lonsdaleite (C) (P63/mmc), +1.6% biaxial strain in the (0001) plane; revPBE+D3(BJ); volume: 6 Å³/atom; vs experiment: unstrained C (P63/mmc): volume 5.66 Å³/atom (diffraction)
trigonal Ge₂C (P3m1, no. 156); LDA; volume: 14 Å³/atom
cubic SnPtInAu (F4̄3m, no. 216); revPBE; volume: 21 Å³/atom
orthorhombic Na₂FBr (Pmmn, no. 59); PBE; volume: 20 Å³/atom
tetragonal IrRuSi₄ (P4/mmm, no. 123); PBEsol; volume: 15 Å³/atom
cubic FeBaO₃ (Pm3̄m, no. 221); LDA; volume: 12 Å³/atom; vs experiment: FeBaO3 (R3m): volume 13.08 Å³/atom (293 K, diffraction)
orthorhombic Mo₂C, under biaxial strain of +1% in the (001) plane; PBEsol; volume: 12 Å³/atom
zinc-blende CdS (F4̄3m, no. 216); PBE; volume: 26 Å³/atom; vs experiment: volume 24.81 Å³/atom (diffraction)